Computed values

[AM05] intermetallic NiRu in P4/mmm, (101) face, film 17.0 angstroms in thickness: work function = 4.97 eV
[r2SCAN] PtCu, (11-20) film, about 10 Å thick ({110} on the underlying cubic axes): work function = 4.85 eV
[rev-vdW-DF2] PtPdSi2 (platinum palladium silicide) in P21/m, (010) face, film 7.1 angstroms in thickness: work function = 4.99 eV
[PBE] SnSb2Te4, neutral Sb_Sn center in a sheet, 28-site supercell: work function = 4.13 eV
[PBE] HfTiSe4 (hafnium titanium selenide), Cl_Se center (next to 2 Hf and 1 Ti) in a sheet, dopant: Cl, 6.25%: work function = 5.11 eV
[PW91] NbP (niobium phosphide) in I41md, (110) face, film 4.7 angstroms in thickness: work function = 4.64 eV
[PBE] gupeiite (Fe3Si), (110) face, film 5.9 angstroms in thickness: work function = 4.60 eV
[PBE] Ta, (001) slab, ~13 Å thick: work function = 3.84 eV
[PBEsol] FeCrSi2 (iron chromium silicide) in P21, (001) face, film 4.5 angstroms in thickness: work function = 4.70 eV
[LDA] TiGa3 in Pm-3m, (111) surface, 4.5 Å film: work function = 4.39 eV
[LDA] intermetallic AgIn in P-6m2, (11-20) face, film 7.9 angstroms in thickness: work function = 4.19 eV
[r2SCAN] ZrSi2-type HfSi2, (001) face, film 5.5 angstroms in thickness: work function = 4.36 eV; vs expt.: HfSi2 (Cmcm): work function 4.51 eV (298 K)
[PBEsol] Hf2ZrTiS8 (hafnium zirconium titanium sulfide), neutral Vac_S center (next to 1 Hf and 2 Ti) in a sheet, 36-site supercell: work function = 5.24 eV
[WC] SrPtSi (strontium platinum silicide) in P213, (001) face, film 6.5 angstroms in thickness: work function = 3.02 eV
[PBEsol] intermetallic CoPtNi in P3m1, (11-20) face, film 3.9 angstroms in thickness: work function = 4.94 eV
[r2SCAN] intermetallic NiFe in C2/m, (001) face, film 8.5 angstroms in thickness: work function = 4.12 eV
[RPBE] rock salt TaC, (001) face, film 13.4 angstroms in thickness: work function = 3.49 eV; vs expt.: work function 4.3 eV ((001) face, experiment quoted from Aizawa)
[PBEsol] LaAu in Cmcm, (010) surface, 11.4 Å film: work function = 2.78 eV
[PBEsol] TaW, (100) film, about 11 Å thick, with Al for the outermost W: work function = 3.61 eV
[PBEsol] RuIrSi2, (110) film, about 15 Å thick: work function = 4.90 eV
[r2SCAN] intermetallic NiCu4 in C2/m, (100) face, film 3.6 angstroms in thickness: work function = 4.87 eV
[AM05] WAs (tungsten arsenide) in I41md, (110) face, film 5.9 angstroms in thickness: work function = 4.31 eV
[PBEsol] intermetallic Ni2In3 in P-3m1, (0001) face, film 15.8 angstroms in thickness: work function = 4.27 eV
[PBE] RuIr in P-3m1, (0001) surface, 8.6 Å film: work function = 5.25 eV